First-principles data

According to optB88-vdW, Ti3NbC4 [R-3m] has a density of states within about 0.2 eV of the Fermi level of 0.262 states/eV per atom.

According to r2SCAN+D3(BJ), Sn2S3Te [Pm, No. 6] (remark: without LO-TO splitting) has a highest zone-center phonon of 316 cm-1.

According to HSE06, L12 Fe3Pt [Pm-3m] (+1.5% biaxial strain in the (111) plane) (remark: doubtful: the cells may be in different spin or electronic states, so their differences needn't come from the stated change) has an energy relative to the unstrained cell of -83.06 meV/atom and a mean in-plane stress, positive in tension of -6.429 GPa.

According to PBEsol, Cd4Zn3S5Te2 [R3m, No. 160] (-0.5% biaxial strain in the (0001) plane) (remark: without LO-TO splitting) has a highest zone-center phonon of 320 cm-1.

When MoTe2 (P63/mmc) is measured, the smallest direct gap is 1.06 eV (roughly, as the A exciton's energy, at an unstated temperature, by spectroscopic ellipsometry, on exfoliated multilayer flakes). According to HSE06, hexagonal molybdenum ditelluride (+2.4% shear strain between [11-20] and [0001]) has a calculated smallest direct gap of 1.420 eV.

According to LDA, titanium molybdenum tungsten carbide (Ti2Mo3WC3) [P3m1, No. 156] has a density of states within about 0.2 eV of the Fermi level of 0.513 states/eV per atom.

Experimentally, CdTe (F-43m) has a band gap of 1.45 eV (bulk). According to B3PW91, CdTe (cadmium telluride) [P42/mnm, No. 136] has a calculated band gap of 1.9 eV.

At the PBEsol level, SrCaC2O6 [R-3, No. 148] (remark: doubtful: the cell and its end members may not have kept one structure) shows an energy of mixing from CaCO3 and SrCO3 in the R-3c structure of -3.244 meV/atom.

At the HSE06 level, sodium thallium calcium sulfide (NaTlCaS2) [C2/m, No. 12] shows a calculated smallest direct gap of 2.900 eV.

At the optPBE-vdW level, TeSe2 [R-3m, No. 166] shows a volume of 30 Å³/atom.

According to LDA, lead titanium tin oxide (PbTi2SnO6) [Amm2, No. 38] (+2.4% biaxial strain in the (001) plane) (remark: doubtful: it relaxed to a cell whose proportions differ from the given one's by over 8%) has a volume of 12 Å³/atom.

At the DSH level, SrCaNH [R3m, No. 160] shows a calculated band gap of 3.5 eV.

According to PBEsol, Au2AgPdIn2 intermetallic [P-4m2, No. 115] has a density of states within about 0.2 eV of the Fermi level of 0.394 states/eV per atom, an elastic constant C11 of 85.04 GPa, an elastic constant C12 of 108.8 GPa, an elastic constant C13 of 101.6 GPa, an elastic constant C33 of 113.1 GPa and an elastic constant C44 of 24.71 GPa.

According to PBEsol, lithium strontium antimonide (LiSrSb) [P4/nmm, No. 129] (remark: without LO-TO splitting) has a highest zone-center phonon of 361 cm-1.

According to evGW0@r2SCAN, Co4P4SeS3 [R3, No. 146] has a calculated smallest direct gap of 1.775 eV.

At the PET-MAD-S 1.6 (machine-learned potential) level, SnGe3S8 [P-4, No. 81] (remark: without LO-TO splitting) shows a highest zone-center phonon of 398 cm-1.